In17GaAl6O36 [P1] by r²SCAN => mean atomic volume 12 Å3/atom
LiTa2N3 [P63/mcm] by r²SCAN => mean atomic volume 10 Å3/atom
PbIBr [Pnma] by r2SCAN+rVV10 => mean atomic volume 34 Å3/atom
Zr$_{3}$LiN$_{4}$ [I4/mmm] by r²SCAN => mean atomic volume 12 Å3/atom
ZnMg$_{2}$As$_{2}$ [P3m1] by HSE => mean atomic volume 20 Å3/atom
Sn$_{2}$ZrS$_{4}$ [Pbam] by r2SCAN+rVV10 => mean atomic volume 26 Å3/atom
PtCoTi [Cmcm] by r²SCAN => mean atomic volume 14 Å3/atom
NbSe$_{5}$ [C2/m] by rev-vdW-DF2 => mean atomic volume 23 Å3/atom
PtC8S4F12 [P21/c] by r2SCAN+rVV10 => mean atomic volume 14 Å3/atom; vs observed: volume = 14.85 Å³/atom (150 K, diffraction)
PuSi$_{2}$ [P6/mmm] by r²SCAN => mean atomic volume 19 Å3/atom; vs observed: PuSi2 (I41/amd): volume = 17.99 Å³/atom (diffraction)
Ag$_{2}$IF·H$_{2}$O [P2$_{1}$] by r2SCAN+D4 => mean atomic volume 16 Å3/atom
V$_{6}$Sr$_{8}$O$_{19}$ [C2/m] by r²SCAN => mean atomic volume 13 Å3/atom
ScInIrO6 [P321] by r²SCAN => mean atomic volume 12 Å3/atom
Ru$_{16}$PbBa$_{7}$O$_{48}$ [P$\bar{3}$1m] by r²SCAN => mean atomic volume 15 Å3/atom
Pt$_{2}$Ge$_{3}$ [Pnma] by OFR2 => mean atomic volume 17 Å3/atom
Ca$_{2}$SrO$_{3}$ [P$\bar{3}$m1] by r²SCAN => mean atomic volume 15 Å3/atom
AlOs$_{3}$U$_{2}$ [R$\bar{3}$m] by r²SCAN => mean atomic volume 17 Å3/atom
Co$_{2}$BaGe$_{2}$ [I4/mmm] by r²SCAN => mean atomic volume 20 Å3/atom
CdSr$_{2}$O$_{3}$ [Cmcm] by HSE => mean atomic volume 18 Å3/atom
P4O8 [C2/c] by r2SCAN+rVV10 => mean atomic volume 13 Å3/atom
PtS [R$\bar{3}$m] by vdW-DF-cx => mean atomic volume 17 Å3/atom; vs observed: PtS (P42/mmc): volume = 18.36 Å³/atom (diffraction)
CoMnPrGe$_{2}$ [I$\bar{4}$m2] by r²SCAN => mean atomic volume 18 Å3/atom
HfTi3Sb2 [I4mm] by r²SCAN => mean atomic volume 20 Å3/atom
Re$_{2}$N [P6$_{3}$/mmc] by r²SCAN => mean atomic volume 11 Å3/atom
SnAu$_{2}$HgTe$_{2}$Se$_{2}$ [C2] by HSEsol => mean atomic volume 29 Å3/atom
OsIn$_{36}$Te$_{18}$Se$_{17}$ [P3m1] by r2SCAN+rVV10 => mean atomic volume 31 Å3/atom
AlGeTe [R$\bar{3}$m] by r2SCANh => mean atomic volume 29 Å3/atom
Al$_{15}$Cu$_{16}$SbSe$_{16}$S$_{16}$ [C2] by HSEsol => mean atomic volume 20 Å3/atom
MgLi$_{2}$GeO$_{4}$ [Pmn2$_{1}$] by r²SCAN => mean atomic volume 11 Å3/atom
SnAsTe$_{3}$ [R3m] by r2SCAN+D4 => mean atomic volume 30 Å3/atom
Na2ZnV2O7 [P-421m] by r²SCAN => mean atomic volume 14 Å3/atom
MgB$_{2}$O$_{4}$ [C2/c] by r²SCAN => mean atomic volume 8 Å3/atom